First-principles data

formula	symmetry	method	volume [Å³/atom]	expt.
GdBi10CrGe12Te36	C2	r2SCAN+rVV10	34	-
Ca10O(PO4)6	P-6	DFT (r2SCAN)	13	-
NaCaSnON	P63mc	r2SCAN+rVV10	16	-
Hf4TeSe7	P3m1	r2SCAN+rVV10	26	-
Rb2ZnSnTe4	I-42m	r2SCAN+rVV10	35	-
Ti4CuAu3	Pmm2	DFT-PBEsol	16	-
BiSc7In8F48	R-3	r2SCAN0	16	-
BiSn5Se6	P21/m	optB86b-vdW	27	-
filled skutterudite ThFe4P12	-	DFT (r2SCAN)	14	volume = 13.96 Å³/atom (diffraction)
In2WO4	Fd-3m	DFT (r2SCAN)	19	-
Hf3W5Se10Cl6F6	Amm2	r2SCAN+rVV10	23	-
Cd3SiO4F2	Pnma	hybrid DFT (HSE06)	14	-